crystal & space group & case & expt. & theory & remark & result \\
\hline
LaYTi2O6 & Pmc2_1, orthorhombic & - & - & r²SCAN+U & - & volumetric mass density 5.73 g/cm3; decomposition energy ΔE_d (compound minus competing phases) 12 meV/atom \\
AgAl3As2Te2 & P-4m2, tetragonal & - & - & hybrid DFT (HSE06) & - & calculated minimum direct energy gap 1.66 eV; calculated E_g^SOC 1.49 eV \\
ordered Sn0.75Si0.25O2 & P3_221, trigonal & - & - & DFT (r2SCAN) & - & shear elastic modulus 8 GPa; elastic modulus 22 GPa \\
K3U4O12 & Im-3m, cubic & - & - & r²SCAN+rVV10 & the magnetic order is undecided & maximum local magnetic moment 0.70 Bohr magnetons; volume magnetization μ_0M 0.00 T; energy of the lowest non-ferromagnetic order relative to the ferromagnetic state -8 meV per magnetic atom \\
LiNiSbO4 & P4122 & - & - & r²SCAN+U & - & compression modulus 114 GPa \\
wolframite-type scandium orthoniobate & P2/c, monoclinic & (110) slab & - & DFT (r2SCAN) & - & surface energy σ 1.24 J/m2 \\
spinel cadmium aluminum selenide & - & - & - & a search for surface states (r²SCAN+rVV10) & may differ on a face or cut of like energy & calculated extension of empty surface states into the gap from the conduction band edge 0.00 eV; calculated intrusion of filled surface bands into the bulk gap 0.84 eV; calculated energy range of the band gap covered by surface states 0.84 eV \\
Mg2RhCu3 & R-3m, rhombohedral & (01-12) slab & - & r²SCAN+rVV10 & - & work function 4.13 eV \\
cubic zinc dioxide & - & - & formation enthalpy -300 kJ/mol & DFT (r2SCAN) & - & ΔH_f -0.89 eV per atom \\
kyanite (Al2SiO5) & P-1 & interstitial N & - & r²SCAN, against HSE06's band edges & - & position of the defect's donor level below E_CBM 5.43 eV; acceptor ionisation energy (E_A − E_V) 4.27 eV; deepest defect level measured from the nearest band edge 3.43 eV \\
Sr15CaSn16O48 & I-42m, tetragonal & - & - & hybrid DFT (HSE06) & - & calculated E_g^SOC 3.57 eV; volumetric mass density 6.35 g/cm3; decomposition energy ΔE_d (compound minus competing phases) 7 meV/atom \\
Cu2GaAlTe4 & I-4 & - & - & DFT (r2SCAN) & - & volumetric mass density 5.57 g/cm3; decomposition energy ΔE_d (compound minus competing phases) 1 meV/atom; E_coh 3.30 eV per atom \\
Ga5As3Te3 & Pc & - & - & hybrid DFT (HSE06) & - & calculated energy band gap 0.48 eV \\
Pd4CuAl & C2/m, monoclinic & (310) slab & - & RPBE & - & RPBE adsorption energy of CO -1.21 eV \\
Zr2Mn3Ir & R-3m, rhombohedral & (11-23) slab & - & DFT (r2SCAN) & - & surface energy σ 2.09 J/m2 \\
Mg2Ag3Ga & Cmmm, orthorhombic & pH: 7 & - & a Pourbaix diagram (r²SCAN, with tabulated energies of ions and oxides) & - & Gibbs free energy relative to the stable Pourbaix phases at 1.23 V and pH 7 3.15 eV per atom; proportion of atoms other than O and H forming aqueous or gaseous species at 1.23 V and pH 7 83 %; Pilling–Bedworth ratio for the O-containing solids formed at pH 7 and 1.23 V 0.2 \\